SnTeSe, two-dimensional crystal, in the unit cell of WTeSe by DFT (PBEsol) => density of states within about 0.2 eV of the Fermi level 0.262 states/eV per atom
MgZn5O6 in R3, #146, +2% (0001) biaxial strain by MACE-MPA-0 (machine-learned potential) => energy relative to the unstrained cell 6.140 meV/atom, mean in-plane stress, positive in tension 3.843 GPa
SnSi5 in P3m1, #156, in the unit cell of GeSi5 by PET-OMat-S (machine-learned potential) => bulk modulus 102 GPa
cubic perovskite yttrium orthoaluminate by optB88-vdW => volume 10.1 Å³ per atom; vs experiment: YAlO3 (P63/mmc): volume = 12.34 Å³/atom (diffraction)